Calculated properties

Ba2HfSnO6 (I4/mmm) by r2SCAN meta-GGA => atomic volume 14.3 Å³ per atom
BaKSb (P6_3/mmc) by DFT (PBE) => magnetization M 0.00 μ_B/atom
Hg3Se2Br2 (I2_13) by r2SCAN+D4 => atomic volume 29.6 Å³ per atom; vs measured: Hg3Se2Br2 (C2/m): volume 28.79 Å³/atom (diffraction)
MnBe2F6 (I-42m) by DFT (PBE) => magnetization M 0.00 μ_B/atom